{"compound": "Ti2TaGe2", "space_group": "P4/mbm", "system": "(100) surface, 6.8 Å film", "method": "HSE06", "work function Φ [eV]": 4.21}
{"compound": "NiPt3Pd8Tl4", "space_group": "I4/mmm", "method": "r²SCAN", "crystallographic density Dx [g cm⁻³]": 14.55, "mean nearest-neighbor separation [Å]": 2.791, "lattice parameter along the a axis [Å]": 8.185, "lattice parameter c [Å]": 7.882, "mean Pt–neighbor distance (12 nearest neighbors) [Å]": 2.871, "mean Ni–neighbor distance (12 nearest neighbors) [Å]": 2.824}
{"compound": "wurtzite-derived Mg2PN3", "system": "Co_Mg center, 1 of 12 replaced", "method": "HSE06", "calculated width of the largest electronic gap close to EF [eV]": 3.861, "calculated HOMO-LUMO gap [eV]": 3.861, "cell spin magnetic moment [μB]": 3, "largest single-site spin moment (m_max) [μB]": 2.567, "experimental value": "undoped Mg2PN3 (Cmc21): band gap 5.0 eV (powder, diffuse reflectance)"}
{"compound": "elpasolite UNaCs2Cl6", "method": "PBEsol+U", "largest single-site spin moment (m_max) [μB]": 2.955}